Crystal	Symmetry	System	Method	Remark	Result	experiment
zinc(II) selenide	-	+1.5% biaxial strain parallel to (001)	Stillinger-Weber (force field)	-	V/N 23 Å³ per atom	unstrained ZnSe (F-43m): volume 22.76 Å³/atom (diffraction)
NaCl-type calcium selenide	-	-	HSE06	-	calculated band gap 2.9 eV	band gap 3.85 eV (NaCl type, single crystal, 2 K, indirect, X conduction band to Γ valence band)
magnesia	-	shear strain of +6.75% between the [001] and [110] directions	HSE06	-	calculated band gap 6.1 eV	unstrained MgO (NaCl type, Fm-3m): band gap 8.0 eV
Y<sub>4</sub>SbP<sub>3</sub>	Pm-3m, no. 221	-	GGA-PBEsol	-	compression modulus 82 GPa	-
ScAlN<sub>2</sub>	P3m1, no. 156	-3% biaxial strain parallel to (0001)	PET-OMat-S (machine-learned potential)	-	strain energy per atom 17.16 meV per atom; mean biaxial stress (tension positive) -7.746 GPa	-
NbTaW<sub>2</sub>	Cmm2, no. 35	-	PET-OMat-S (machine-learned potential)	-	compression modulus 229 GPa	-
LaAg	Pm-3m, no. 221	-	r²SCAN	-	V/N 28 Å³ per atom	volume 26.58 Å³/atom (diffraction)
Ti3W3Al2	R32	-	PET-OMat-S (machine-learned potential)	-	elastic stiffness coefficient c<sub>44</sub> 82.29 GPa; Poisson's ratio from the Hill-averaged bulk and shear moduli 0.322; longitudinal wave velocity of the polycrystalline aggregate 5.091 km/s; aggregate shear-wave velocity V<sub>S</sub> 2.607 km/s; Θ<sub>D</sub> (elastic) 345.4 K	-
hcp titanium	-	+1.5% biaxial strain parallel to (0001)	GGA-PBEsol	-	(0001) out-of-plane strain -1.265 %	-
ScCuS<sub>2</sub>	P3m1, no. 156	-	r²SCAN	-	heat of formation -1.5 eV per atom	-
cubic NaO<sub>4</sub>Cl	F-43m, no. 216	-	rSCAN	-	calculated E<sub>g</sub>^dir 5.301 eV	-
NaCl-type lanthanum monoselenide	-	-	GGA-PBEsol	-	elastic stiffness coefficient c<sub>44</sub> 16.62 GPa; polarization-averaged intraband plasma energy 5.502 eV; mean ρ<sub>0</sub> × λ over crystal directions 11.72 10⁻¹⁶ Ω m²; Poisson's ratio from the Hill-averaged bulk and shear moduli 0.304; longitudinal wave velocity of the polycrystalline aggregate 4.328 km/s; aggregate shear-wave velocity V<sub>S</sub> 2.295 km/s	-
lithium fluoride	-	-	GW (G0W0@PBEsol)	-	calculated E<sub>g</sub>^dir 13.49 eV	band gap 13.6 eV (direct)
TaWC	P3m1, no. 156	lattice fixed to that of TaNbC	GGA-PBEsol	without LO-TO splitting	highest optical phonon frequency at Γ 643 cm⁻¹	-
Ni<sub>2</sub>Ga<sub>3</sub>	P-3m1, no. 164	-	GGA-PBE	-	electronic DOS in a window of about ±0.2 eV centered on the Fermi energy 0.281 states/eV per atom	-
zinc-blende aluminium phosphide	F-43m, no. 216	+0.8% uniaxial strain parallel to [001]	GGA-PBEsol	-	hole eff. mass (directional harmonic avg.) 0.342 mₑ; shear modulus (VRH average) 45.98 GPa; E<sub>Hill</sub> 117.1 GPa; strain energy per atom 0.339 meV per atom; tension-positive uniaxial stress 0.678 GPa	-